Simulation summary

orthorhombic ordered Zr0.5Ti0.5NbN2 (space group Pmm2) / LAK / density of states within about 0.2 eV of the Fermi level 0.340 states/eV per atom
YScGa (space group P4/nmm) / PBEsol / density of states within about 0.2 eV of the Fermi level 1.575 states/eV per atom / shear modulus (Hill average) 26.71 GPa / Young's modulus (Hill average) 70.60 GPa / elastic constant C11 85.92 GPa / elastic constant C12 59.57 GPa / elastic constant C13 51.26 GPa
cubic InNi4Y (space group F-43m) / HSE06 / density of states within about 0.2 eV of the Fermi level 0.494 states/eV per atom
tetragonal ZnZrGe2 (space group P4/nmm) / PBEsol (remark: doubtful) / density of states within about 0.2 eV of the Fermi level 0.215 states/eV per atom
SrRuO3 (space group I4/mcm) / LDA / density of states within about 0.2 eV of the Fermi level 0.688 states/eV per atom / spin polarisation near the Fermi level -9.36 % / largest spin moment on one atom 0.905 μB [observed: SrRuO3 (Pnma): ordered moment 1.4 μB (for Ru, neutron powder diffraction)]
hexagonal SnNbS2Se2 (space group P-6m2) / rVV10 / density of states within about 0.2 eV of the Fermi level 0.646 states/eV per atom
orthorhombic ordered Zr3Mo0.5W1.5 (space group Amm2) / HISS (remark: doubtful: this method may have relaxed the cell to another structure than the given one) / density of states within about 0.2 eV of the Fermi level 0.568 states/eV per atom
tetragonal In2Rh (space group I4/mcm) / M06-SX (remark: doubtful) / density of states within about 0.2 eV of the Fermi level 0.297 states/eV per atom
Ru3Pd3Ge2Si (space group P-6) / MS-PBEl / density of states within about 0.2 eV of the Fermi level 0.975 states/eV per atom
trigonal MoTaSSe3 (space group P3m1) / TASK / density of states within about 0.2 eV of the Fermi level 0.375 states/eV per atom
rhombohedral ordered Sr0.5Ca0.5Br (space group R-3m) / WC / density of states within about 0.2 eV of the Fermi level 0.613 states/eV per atom / mean Fermi velocity 3.321 10⁵ m/s
tetragonal Ru2YGe2 (space group I4/mmm) / PBEsol / density of states within about 0.2 eV of the Fermi level 0.562 states/eV per atom / Drude plasma energy (mean over directions) 4.436 eV / Drude plasma energy (in the basal plane) 3.807 eV / Drude plasma energy (along c) 5.481 eV / resistivity times mean free path, ρλ (mean over directions) 12.82 10⁻¹⁶ Ω m² / resistivity times mean free path, ρλ (in the basal plane) 16.09 10⁻¹⁶ Ω m²
hexagonal Au5Mn (space group P-62m), +4.5% shear strain between [0001] and [1-100] / HSE06 / density of states within about 0.2 eV of the Fermi level 0.261 states/eV per atom / spin polarisation near the Fermi level -11.99 % / largest spin moment on one atom 4.613 μB / energy relative to the unstrained cell 2.203 meV/atom / shear stress 0.934 GPa
WMo2 (space group P-1), +3% biaxial strain in the (010) plane / r2SCAN / density of states within about 0.2 eV of the Fermi level 0.540 states/eV per atom / energy relative to the unstrained cell 40.79 meV/atom / mean in-plane stress, positive in tension 13.18 GPa
trigonal W2ZrSSe5 (space group P3m1) / PBEsol / density of states within about 0.2 eV of the Fermi level 0.340 states/eV per atom
Ga3AlAsN3 (space group Pm) / HSE06 / density of states within about 0.2 eV of the Fermi level 0.047 states/eV per atom
orthorhombic AuCuLa2 (space group Amm2), on the lattice of La2PtAu / revTPSS / density of states within about 0.2 eV of the Fermi level 0.923 states/eV per atom / mean Fermi velocity 3.028 10⁵ m/s
monoclinic W5TaTi2 (space group C2/m) / AM05 / density of states within about 0.2 eV of the Fermi level 0.964 states/eV per atom
trigonal Ni2LaMgGe2 (space group P-3m1) / GAM / density of states within about 0.2 eV of the Fermi level 0.626 states/eV per atom
Nb4Pt (space group Fmmm) / HSE06 / density of states within about 0.2 eV of the Fermi level 0.884 states/eV per atom
tetragonal ZnPtAgHf (space group I-4m2) / HISS+SOC / density of states within about 0.2 eV of the Fermi level 0.401 states/eV per atom / mean Fermi velocity 6.168 10⁵ m/s
tetragonal CuCdPt2 (space group P4mm) / HSE06 / density of states within about 0.2 eV of the Fermi level 0.334 states/eV per atom / mean Fermi velocity 9.571 10⁵ m/s
trigonal SnTaHfSe6 (space group P3m1) / HSE06+D3(BJ) / density of states within about 0.2 eV of the Fermi level 0.230 states/eV per atom
CaPdAg4 (space group F-43m) / PBEsol / density of states within about 0.2 eV of the Fermi level 0.260 states/eV per atom
orthorhombic ordered Sn0.4Si0.6 (space group Imm2), on the lattice of Ge2Si3 / PBEsol / density of states within about 0.2 eV of the Fermi level 0.100 states/eV per atom
tetragonal Co2Ba2OSe2F2 (space group I4/mmm) / PBEsol / density of states within about 0.2 eV of the Fermi level 0.502 states/eV per atom / spin polarisation near the Fermi level -45.50 % / shear modulus (Hill average) 34.51 GPa / Young's modulus (Hill average) 89.48 GPa / elastic constant C11 130.5 GPa / elastic constant C12 75.87 GPa
LuIr2 (space group Fd-3m) / rMS-RPBEl / density of states within about 0.2 eV of the Fermi level 0.675 states/eV per atom
tetragonal GaVZr (space group P4/nmm) / HSE06 / density of states within about 0.2 eV of the Fermi level 0.608 states/eV per atom
orthorhombic PbSi4C2Ge3 (space group Imm2) / LAK / density of states within about 0.2 eV of the Fermi level 0.122 states/eV per atom
Al2B (space group P-3m1) / LDA / density of states within about 0.2 eV of the Fermi level 0.266 states/eV per atom
tetragonal SnNi6Ta (space group P4/mmm), -1% biaxial strain in the (110) plane / EV93 / density of states within about 0.2 eV of the Fermi level 0.557 states/eV per atom
trigonal Hf4Mg2CN (space group P-3m1) / r2SCAN / density of states within about 0.2 eV of the Fermi level 0.482 states/eV per atom